formula & symmetry & theory & remark & volume [Å³ per atom] & expt. \\
\hline
BaSr3 & Fm-3m & DFT (PBE) & - & 56 & - \\
zinc-blende ZnS & - & Stillinger-Weber (force field) & - & 20 & volume 20.51 Å³/atom (diffraction) \\
Ag$_{6}$Au & R$\bar{3}$ & PET-OMat-S (machine-learned potential) & - & 18 & - \\
MgN$_{2}$Sr$_{2}$ & I4/mmm & r2SCAN meta-GGA & - & 20 & - \\
tetradymite-type Sb2SeTe2 & R-3m & PET-MAD-S 1.6+D3(BJ) (machine-learned potential) & - & 31 & volume 30.32 Å³/atom (302 K, diffraction) \\
GeBiSbTe4 & P2 & DFT (PBE) & - & 34 & - \\
AgCoGeSi & Pmc2$_{1}$ & DFT (PBEsol) & - & 15 & - \\
Ba$_{5}$P$_{4}$ & Pnma & CHGNet 0.3.0+D3(BJ) (machine-learned potential) & doubtful & 32 & volume 32.10 Å³/atom (diffraction) \\
IrPtGe2 & Pmn21 & DFT-LDA & - & 15 & - \\
Ge$_{2}$Sb$_{2}$SeTe$_{4}$ & Cm & r2SCAN meta-GGA & - & 31 & - \\
AlInPSb & P3m1 & PET-OMat-S (machine-learned potential) & - & 28 & - \\
CuH$_{6}$NaZn$_{2}$ & Fm$\bar{3}$m & DFT (PBE) & - & 9 & - \\
S$_{3}$SeW$_{2}$ & Cm & PBE+D3(BJ) & - & 18 & - \\
S$_{3}$SeTeZn$_{5}$ & P1 & DFT (PBEsol) & - & 21 & - \\
Al$_{2}$GaS$_{2}$Te$_{2}$ & Pm & PET-OMat-S (machine-learned potential) & - & 26 & - \\
β-GaInO$_{3}$ & - & MACE-MPA-0 (machine-learned potential) & - & 13 & GaInO3 (P63/mmc): volume 11.42 Å³/atom (diffraction) \\
alpha-AgF2 & Pbca & PBE+D3(BJ) & - & 14 & volume 13.80 Å³/atom (diffraction) \\
TiGeO4 & Cmmm & r2SCAN meta-GGA & - & 10 & - \\
NiW & P4/mmm & r2SCAN meta-GGA & - & 13 & - \\
VGeSi & F222 & MACE-MPA-0 (machine-learned potential) & - & 14 & - \\
Al$_{4}$AsSb$_{3}$ & Amm2 & r2SCAN meta-GGA & - & 28 & - \\
cubic cadmium selenide & F$\bar{4}$3m & PET-MAD-S 1.6 (machine-learned potential) & - & 29 & CdSe (P63mc): volume 28.05 Å³/atom (diffraction) \\
MgCdTe2 & R3m & DFT (PBEsol) & - & 34 & - \\
AgAl$_{3}$La & I4mm & PET-MAD-S 1.6 (machine-learned potential) & - & 21 & - \\